Computed values

Experimentally, CoFe0.5Al0.5 (Pm-3m) has an ordered moment of 2.68 μB (film, 10 nm, for Fe, 300 K, XMCD sum rules).
Q: What does WC give for full-Heusler AlCo2Fe?
A: The average DOS within approximately ±0.4 eV of the Fermi level is 0.454 states/eV per atom and the highest spin moment of any atom is 2.627 μB.

Task: estimate the DFT-r2SCAN result for the (100) facet of TiSi2-type titanium digermanide (11.2 Å thick film).
Answer: surface energy 1.52 J/m^2

Task: estimate the revTPSS result for a sheet of Ga2SeTe (P6_3mc) (number of layers: 1) (remark: doubtful).
Answer: CBM depth below vacuum 3.71 eV

Task: estimate the DFT-PBE result for Sn substituting for Al in YAlO3 (R32) (1 in 8).
Answer: total spin moment ms of the cell 0.998 μB and highest spin moment of any atom 0.310 μB

Q: What does r²SCAN+rVV10 give for a (001) film of BaHfLa2O6 (around 9 Å in thickness, indices relative to the ordered structure's axes, outermost La exchanged for Y)?
A: The CBM depth below vacuum is 1.26 eV.

Q: What does DFT-PBEsol give for IrNiSi2Ti2 (Pmn2_1)?
A: The cell volume per atom is 13.6 Å³/atom.

Task: estimate the vdW-DF-cx result for CCdSc3 (Pm-3m).
Answer: bulk modulus B 100 GPa

Task: estimate the DFT-PBEsol result for the (110) facet of rock-salt magnesium oxide (22.3 Å thick film).
Answer: average distance from each atom to its closest neighbor 2.078 Å, slab thickness d between the centres of the outermost atoms 20.77 Å and shortest interatomic distance d_min 2.007 Å

Task: estimate the DFT-PBEsol result for a neutral O vacancy (site 2 of 8) in Ge2O8SiSn (P1) (36-atom host supercell, chemical potentials taken from the elemental phases).
Answer: energy of formation 2.97 eV

Q: What does DFT-PBEsol give for a neutral Ti-on-Pt antisite in half-Heusler GePtTi (F-43m) (supercell of 48 atoms)?
A: The average outward movement of the atoms coordinating the defect site is 0.008 Å and the maximum host-atom displacement Δr_max is 0.041 Å.

Q: What does DFT-PBE give for ZrTiO4 (Pnc2)?
A: The a is 5.068 Å, the cell parameter along the b axis is 4.824 Å and the lattice parameter c is 5.720 Å.

Q: What does PBE+D4 give for Al2B2N2AsP (P-6m2)?
A: The computed HOMO-LUMO energy gap ΔEHL is 0.023 eV.

Task: estimate the SevenNet-0+D3(BJ) (machine-learned potential) result for a neutral In-on-As antisite in zinc-blende InAs (F-43m) (32-atom cell, In-rich).
Answer: energy of formation 0.92 eV

Task: estimate the DFT-PBE result for LaRu3Si2 (P6/mmm) (remark: doubtful).
Answer: average DOS within approximately ±0.4 eV of the Fermi level 0.843 states/eV per atom

Task: estimate the DFT-PBEsol result for the (110) facet of thortveitite (scandium disilicate) (5.1 Å thick film).
Answer: CBM depth below vacuum 3.31 eV

Task: estimate the PBE+D3(BJ) result for a sheet of BiI6Sb (R3) (3-layer).
Answer: computed energy gap 2.18 eV

Q: What does DFT-r2SCAN give for the (11-20) surface of CuPt-ordered InGaAs2 (R3m) (10.4 Å film)?
A: The surface energy is 0.59 J/m^2.

Task: estimate the revPBE result for a neutral W vacancy in WTaO4 (P-421m) (24-atom cell).
Answer: average DOS within approximately ±0.4 eV of the Fermi level 0.314 states/eV per atom

When SiO2 (phase not stated) is measured, the mean surface energy is 0.307 J/m² (silica).
Q: What does DFT-PBEsol give for the (001) facet of α-cristobalite silica (7.0 Å thick film)?
A: The surface energy is 2.06 J/m^2.

Q: What does SevenNet-0 (machine-learned potential) give for FNbO7Sb2 (Cmmm)?
A: The cell volume per atom is 12.6 Å³/atom.

Q: What does PET-OMAD-S (machine-learned potential) give for a neutral Mo vacancy (next to 6 Se) in Mo2SSe7W2 (Pm) (24-atom host supercell, chemical potentials taken from the elemental phases) (remark: doubtful: it includes the strain energy of another functional's geometry)?
A: The energy of formation is 5.07 eV.

Measurements on HfOS (P213) find a = 5.682 Å (single crystal, X-ray diffraction).
Q: What does DFT-PBEsol give for hafnium oxysulfide (HfOS) (P2_13)?
A: The a is 5.648 Å, the density ρ is 8.354 g cm⁻³, the average distance from each atom to its closest neighbor is 2.233 Å and the shortest interatomic distance d_min is 2.064 Å.

In experiments on TiSe2 (P-3m1), the volume is 21.60 Å³/atom (diffraction).
Q: What does DFT (LDA) give for 1T-TiSe2 (P-3m1)?
A: The cell volume per atom is 19.7 Å³/atom.

Experiment gives AlN (P63mc) an ionisation energy of 9.5 eV (air-exposed epitaxial film, unchanged after sputter and anneal, synchrotron ARUPS).
Q: What does DFT-PBEsol give for the (11-20) facet of w-aluminum nitride (11.0 Å thick film)?
A: The valence band maximum below the vacuum level is 5.85 eV.